Simulation summary

gold, +0.75% uniaxial strain along [111]; r²SCAN; density of states within about 0.2 eV of the Fermi level: 0.270 states/eV per atom; mean Fermi velocity: 14.26 10⁵ m/s; Drude plasma energy (mean over directions): 9.170 eV; Drude plasma energy (in the basal plane): 9.188 eV; Drude plasma energy (along c): 9.134 eV; resistivity times mean free path, ρλ (mean over directions): 8.476 10⁻¹⁶ Ω m²; vs experimental value: unstrained Au (Fm-3m): plasma energy = 9 eV (Drude, interband term separate), plasma energy = 9 eV (approximate, Drude plasma energy), plasma energy = 9.03 eV (Drude fit by eye to infrared optical constants)
ZnTa2O6 (P42/mnm), +1.5% uniaxial strain along [001]; r²SCAN; lattice constant a: 4.714 Å; lattice constant c: 9.327 Å; density: 8.384 g/cm³; mean distance to the nearest neighbour: 1.994 Å; shortest distance from O to its first shell of neighbours: 1.978 Å; longest distance from O to its first shell of neighbours: 2.145 Å
Ta2Os (P-3m1, No. 164); SevenNet-l3i5 (machine-learned potential); shear modulus (Hill average): 46.63 GPa; Young's modulus (Hill average): 131.8 GPa; elastic constant C11: 329.2 GPa; elastic constant C12: 224.9 GPa; elastic constant C13: 203.7 GPa; elastic constant C33: 367.5 GPa
GaAlB2P4 (Pm, No. 6), -0.8% biaxial strain in the (100) plane; HSE06 (remark: without LO-TO splitting); top optical phonon: 749 cm-1
TeS2 (C2), at 1 GPa; r²SCANh; calculated band gap: 1.7 eV
Ta6WPt (I4/mmm); MACE-MPA-0 (machine-learned potential) (remark: without LO-TO splitting); top optical phonon: 162 cm-1
W2Nb (Cmcm, No. 63), +1.2% biaxial strain in the (100) plane; r²SCAN (remark: without LO-TO splitting); top optical phonon: 250 cm-1
stannite-type copper cadmium tin sulfide, +2.4% uniaxial strain along [100]; r²SCAN; calculated smallest direct gap: 0.251 eV; vs experimental value: unstrained Cu2CdSnS4 (I-42m): band gap = 1.38 eV